Computed values

PW91 predicts that anatase-type ZrO$_{2}$(110) surface (5.7 Å film) has an ionisation energy of 6.76 eV.

LDA predicts that a free-standing 2D crystal of AlInTeSe (remark: doubtful) has an ionisation energy of 5.45 eV.

WC predicts that the (110) surface of zinc-blende GaSb in F-43m (17.1 Å film) has an ionisation energy of 4.47 eV. Experiment gives it an ionisation energy of 4.76 eV (single crystal, (110) face, photoelectric threshold).

HSE06@PBE predicts that zinc blende ZnS(110) surface in F$\bar{4}$3m (3.9 Å film) has an ionisation energy of 7.00 eV. In experiments on it, the ionisation energy is 7.5 eV ((110) face, photoemission).